formula; space group; case; theory; remark; result; expt.
CrCoFe6; I4/mmm; -; DFT-PBEsol; doubtful; "D_calc 8.504 g/cm^3; nearest-neighbor distance averaged over all atoms 2.415 Å; a-axis length 3.932 Å; unit cell dimension c 11.26 Å; mean bond length between the Cr site and its 12 nearest neighbours 2.540 Å"; -
Ti3Te; Pm-3n; +1% uniaxial strain along [001]; DFT-r2SCAN; -; cell volume per atom 17.5 Å³ per atom; -
CoLi7; Fm-3m; -; PET-OMat-S (machine-learned potential); not the ground state; lowest Γ-point phonon frequency excluding acoustic modes (imaginary reported as negative) 92.60 1/cm; -
Ag12CuIn3; P4/mmm; -2.4% uniaxial strain along [110]; DFT-r2SCAN; -; "a-axis length 4.104 Å; unit cell dimension c 16.73 Å; D_calc 10.04 g/cm^3; nearest-neighbor distance averaged over all atoms 2.844 Å; distance from copper to the closest atom in its first coordination shell 2.809 Å; maximum first-shell bond length around copper 2.938 Å"; -
C5H3At2N; Fmm2; -; rVV10; -; lowest Γ-point phonon frequency excluding acoustic modes (imaginary reported as negative) 27.60 1/cm; -
CaPbSn2O6; Fm-3m; -; DFT (LDA); doubtful: it includes the strain energy of another functional's geometry; energy relative to the Pmm2 phase 31.04 meV/atom; -
CuBC4N4; P-43m; (110) plane strained biaxially by -2%; PET-OMat-S (machine-learned potential); -; cell volume per atom 15.8 Å³ per atom; -
C20H16Br4FeS8Se8; P-1; uniaxial strain ε = +1% along [010]; rVV10; -; "N(E) within ~0.4 eV of E_F 0.125 states/eV per atom; spin polarization near the Fermi level -41.83 %; largest local spin magnetic moment μ_spin 3.596 Bohr magnetons"; -
AlHfTaO6; P4_2nm; at the lattice parameters of AlGeTaO6; GW (G0W0 from r²SCAN); -; calculated smallest direct gap 4.757 eV; -
W2Mo2SeTe7; P3m1; uniaxial strain ε = +2% along [1-100]; DFT-HSE06; -; calculated energy band gap 0.63 eV; -
Cu3In2Ag; Amm2; -; WC; doubtful: it includes the strain energy of another functional's geometry; E_f 0.06 eV per atom; -
Hf2TaMn3; R-3m; -; MACE-MPA-0 (machine-learned potential); -; "elastic stiffness constant C44 47.30 GPa; VRH Poisson's ratio 0.346; aggregate compressional wave velocity V_P 4.804 km/s; polycrystalline shear wave velocity 2.330 km/s; Θ_D (elastic) 310.9 K"; -
Sc2FeCo3; R-3m; (0001) plane strained biaxially by +0.8%; TASK; -; "N(E) within ~0.2 eV of E_F 0.637 states/eV per atom; spin polarization near the Fermi level -59.52 %; largest local spin magnetic moment μ_spin 2.663 Bohr magnetons"; -
Ti5Co4Ag; P4/mmm; uniaxial strain ε = +1.5% along [110]; DFT (LDA); -; "N(E) within ~0.2 eV of E_F 1.383 states/eV per atom; spin polarization near the Fermi level 1.15 %; largest local spin magnetic moment μ_spin 0.206 Bohr magnetons"; -
Ca5Cd4Sn; P4/mmm; -; DFT-r2SCAN; doubtful: the k-mesh, or the interpolation on it, may be too coarse; "a-axis length 3.798 Å; unit cell dimension c 19.26 Å"; -
C4H11NO2Se; Pmn2_1; at the lattice parameters of C4H11NO2S; HSE06+D3; -; "nearest-neighbor distance averaged over all atoms 1.186 Å; mean bond length between the Se site and its 4 nearest neighbours 1.755 Å"; -
V3B2; P4/mbm; (001) plane strained biaxially by -0.8%; DFT-PBEsol; -; cell volume per atom 9.6 Å³ per atom; unstrained V3B2 (P4/mbm): volume = 10.02 Å³/atom (diffraction)
PbO2; Fm-3m; P = 4.5 GPa; DFT-HSE06; -; N(E) within ~0.2 eV of E_F 0.134 states/eV per atom; -
rocksalt GaTe; Fm-3m; -; DFT-HSE06; -; cell volume per atom 25.0 Å³ per atom; GaTe (C2/m): volume = 29.94 Å³/atom (diffraction)
AgH2OCl; Pmma; (001) plane strained biaxially by +1%; DFT-PBEsol; -; "strong-absorption onset (α = 10 μm⁻¹) 3.766 eV; reflectance at 589 nm 12.02 %; refractive index at 589 nm 2.061; extinction coefficient κ (λ = 589 nm) 0.017; refractive index at 193 nm 1.936; extinction coefficient κ (λ = 193 nm) 0.673"; -
MgLi2PbS4; I-42m; -; r²SCAN-L; -; cell volume per atom 22.3 Å³ per atom; -
AgCu7; P-6m2; -; revTPSS; doubtful: it includes the strain energy of another functional's geometry; E_f 0.33 eV per atom; -
PbFCl-type BiOBr; -; (001) plane strained biaxially by -4.5%; DFT (LDA); -; CBM effective mass 0.34 mₑ; -
FePtCo14; Amm2; -; DFT-r2SCAN; -; E_f -0.03 eV per atom; -